Simulation summary

At the PET-OMat-S (machine-learned potential) level, SrRhAs [P6$_3$/mmc] shows a formation energy of -0.80 eV atom⁻¹. At the DFT-PBEsol level, InAl4As4Sb [R3m] shows a formation energy of -0.31 eV atom⁻¹. According to EAM (force field), Ta$_2$W$_4$Mo [R$\bar{3}$m] (uniaxially strained by -0.8% along [0001]) has a frequency of the lowest Γ-point optical mode (negative values denote imaginary frequencies) of 112.5 cm^-1. At the DFT (LDA) level, La$_3$AlS [Pm$\bar{3}$m] shows a ν (Hill average) of 0.299, a longitudinal wave speed c$_L$ in a polycrystal of 4.369 km/s, a transverse wave speed c$_T$ in a polycrystalline solid of 2.339 km/s and a Debye temperature derived from elastic moduli of 247.5 K. According to DFT-PBEsol, AlB2-type WB$_2$ has a volumetric mass density of 13.07 g/cm³, a mean nearest-neighbour distance of 1.960 Å, a cell length a of 3.008 Å, a unit cell dimension c of 3.332 Å and a mean W-site bond distance (CN = 12) of 2.406 Å. Measurements on it find a = 3.02, c = 3.05 Å (AlB2 type). Measurements on WB2 (phase not stated) find a density of 13 g/cm³. According to GAM, HfPd$_2$Mg [P6$_3$/mmc] has a density of electronic states g(E) within roughly 0.2 eV on either side of the Fermi level of 0.661 states/eV per atom. According to MACE-MPA-0 (machine-learned potential), NaSr$_2$AcTe$_2$Se$_2$ [P2/m] has a shear modulus (VRH average) of 21.34 GPa, an aggregate Young's modulus Y (VRH) of 52.92 GPa, a frequency of the highest optical mode at Γ in the computed cell of 177.3 cm^-1, an E$_{mix}$ (ref. NaSr$_2$AcTe$_4$ and NaSr$_2$AcSe$_4$, both P2/m) of 8.691 meV per atom, a ν (Hill average) of 0.240 and a longitudinal wave speed c$_L$ in a polycrystal of 3.494 km/s. According to BEEF-vdW, VZr$_2$S$_6$ [P$\bar{3}$1m] has a cell volume per atom of 22.9 A^3/atom. At the DFT-PBEsol level, NaGdSe$_2$ [R$\bar{3}$m] ((0001) in-plane biaxial strain of -0.8%) shows a frequency of the lowest Γ-point optical mode (negative values denote imaginary frequencies) of 110.1 cm^-1. According to DFT-PBEsol, NaTlSe$_2$ [R$\bar{3}$m] (remark: without LO-TO splitting) has a highest Γ-point phonon frequency of 161 cm^-1. According to DFT-HSE06, Au5Pb [R32] has a cell volume per atom of 19.1 A^3/atom. At the DFT-HSE06 level, AlBP2 [P3m1] (+1% uniaxial strain along [1-100]) shows a theoretical bandgap of 1.17 eV. According to DFT-PBEsol, GdNi$_4$In [F$\bar{4}$3m] has a magnetization M of 1.16 μB/atom. Measurements on GdNi4In (F-43m) find a saturation moment per atom of 1.15 μB (powder, 2 K, SQUID magnetometry). At the revPBE0 level, NaYSSe [R3m] shows a theoretical bandgap of 3.65 eV. According to MACE-MPA-0 (machine-learned potential), RbGaGeBrCl$_5$ [P1] has a formation energy of -1.29 eV atom⁻¹. At the rVV10 level, SnZr$_3$STe$_7$ [P3m1] (remark: without LO-TO splitting) shows a highest Γ-point phonon frequency of 251 cm^-1.